Simulation summary

vdW-DF2 run on trigonal GaSiO3 (#162), (10-10)-oriented surface, film 8.1 angstroms in thickness finished: ionization potential = 7.7 eV
r²SCAN run on SrPt2ZnGe (I-4m2), (100) surface, 8.7 Å film (remark: doubtful) finished: density of states within about 0.2 eV of the Fermi level = 0.414 states/eV per atom
r²SCAN+SOC run on hexagonal Pb3Ca5 (#193), Ag substituting for Pb (AgPb), 1/12 substitution finished: density of states within about 0.4 eV of the Fermi level = 0.489 states/eV per atom
HSE run on monoclinic Rb2P2MnS6 (#14) finished: lattice constant a = 6.211 Å, lattice constant b = 12.50 Å, lattice constant c = 9.205 Å, density = 2.658 g/cm³, mean distance to the nearest neighbour = 2.332 Å, β of the conventional cell = 122.9 ° [experimental value: a = 6.157, b = 12.308 Å (293 K, X-ray diffraction, on the paper's own axes)]
HSEsol run on Pt2S3Se, nanosheet finished: electron affinity = 4.3 eV
MACE-MPA-0 (machine-learned potential) run on L21 SnMnNi2 finished: volume = 14 Å³/atom [experimental value: volume = 13.91 Å³/atom (diffraction)]
PET-OMat-S (machine-learned potential) run on Ta2Ti2Mo5 (Fmm2) finished: bulk modulus = 196 GPa
HSE run on Cd2MgCl6, neutral missing Cl atom (VCl) (next to 1 Cd and 2 Mg) in a sheet, 27-atom supercell finished: height between the outermost atoms = 3.089 Å, mean outward shift of the defect site's first shell of neighbours = 0.031 Å, largest shift of a host atom = 0.659 Å
r²SCAN run on RuPtNi2Al4 (P4mm), (110) surface, 8.5 Å film finished: work function = 4.9 eV
r²SCAN run on cubic copper nitride, Cr substituting for Cu (CrCu), 1/24 substitution (remark: doubtful: the moment doesn't fit the electron count, so bands are partly filled on this k-mesh) finished: net spin moment of the cell = 4.762 μB, largest spin moment on one atom = 3.263 μB
GGA-PBEsol run on MgW4Ir5 (P4/mmm), (110) surface, 7.9 Å film finished: surface energy = 3.4 J/m2
GGA-PBEsol run on cubic CoRh7 (#225) (remark: not the ground state) finished: density of states within about 0.4 eV of the Fermi level = 1.369 states/eV per atom, spin polarisation near the Fermi level = 1.06 %, largest spin moment on one atom = 1.868 μB
r²SCAN run on stannite CdCu2SiTe4 (#121), Zn substituting for Cd (ZnCd), 1/4 substitution finished: lattice constant a = 6.133 Å, lattice constant c = 11.79 Å, mean distance from the doped site to its 4 nearest neighbours = 2.713 Å, change in volume per atom = -1.367 %
r²SCAN run on trigonal Ga6Ti10C (#162), Ta substituting for Ti (TaTi) (site 1 of 3), doped with 3.33% tantalum finished: density of states within about 0.4 eV of the Fermi level = 0.822 states/eV per atom
r²SCAN run on rhombohedral Bi3Ti4Sb (#146) finished: computed band gap = 0.0 eV
GGA-PBEsol run on monoclinic Au3PtLa4Ge8 (#8) finished: energy of mixing from LaPtGe2 and LaAuGe2 in the Cmcm structure = -3.757 meV/atom
HSE run on orthorhombic Ni2TiHf2 (#71), (001)-oriented surface, film 4.2 angstroms in thickness finished: computed band gap = 0.0 eV
r²SCAN+rVV10 run on chalcopyrite MgSiAs2 (I-42d), Zn substituting for Si, 1 in 10 (remark: doubtful: it includes the strain energy of another functional's geometry) finished: substitution energy = 1.7 eV
HSEsol run on orthorhombic Bi4Mg2EuSr (#63) finished: magnetic moment = 0.9 μB/atom
HSE run on tetragonal Hg3SnS4 (#121), (100)-oriented surface, film 12.0 angstroms in thickness (remark: doubtful: it includes the strain energy of another functional's geometry) finished: surface energy = 0.1 J/m2
GGA-PBEsol run on Al4N2PAs (R3m), neutral P-on-As antisite, 32-atom cell finished: density of states within about 0.4 eV of the Fermi level = 0.120 states/eV per atom
r²SCAN run on tetragonal Co2RhSc3 (#123), (101)-oriented surface, film 5.9 angstroms in thickness finished: magnetic moment = 0.3 μB/atom
MS2 run on HfGeO4 (I41/amd) finished: formation energy = -2.8 eV/atom
HSE run on Ba5P4 (Cmce), (001) surface, 12.5 Å film finished: surface energy = 0.4 J/m2
MACE-MPA-0+D3(BJ) (machine-learned potential) run on orthorhombic Al2Ga3InP6 (#25) finished: bulk modulus = 88 GPa
HISS run on tetragonal ZnNi2V (#123), (110)-oriented surface, film 3.6 angstroms in thickness finished: computed band gap = 0.0 eV
LAK run on hexagonal Sn3Au2 (#194), neutral missing Sn atom (VSn) (4-fold site), in the tin-rich limit, using a cell of 40 atoms (remark: doubtful: it includes the strain energy of another functional's geometry) finished: formation energy = -0.7 eV
TM run on Sr2TcO4, (001) film, about 13 Å thick, with Pb for the outermost Sr finished: density of states within about 0.2 eV of the Fermi level = 0.351 states/eV per atom
v2-sregTM run on tetragonal Y2CaAs2 (#127), (100)-oriented surface, film 11.6 angstroms in thickness finished: density of states within about 0.2 eV of the Fermi level = 0.439 states/eV per atom
r²SCAN run on MgZnIn2Si2N6 (P1) finished: formation energy = -0.8 eV/atom
GGA-PBEsol run on trigonal Ga6P3AsSb2 (#156), Sn substituting for Sb (SnSb) (site 2 of 2), 1/6 substitution finished: computed gap between filled and empty levels = 0.000 eV
r²SCAN run on CsIF6 (R-3), (11-20) surface, 4.1 Å film finished: electron affinity = 3.3 eV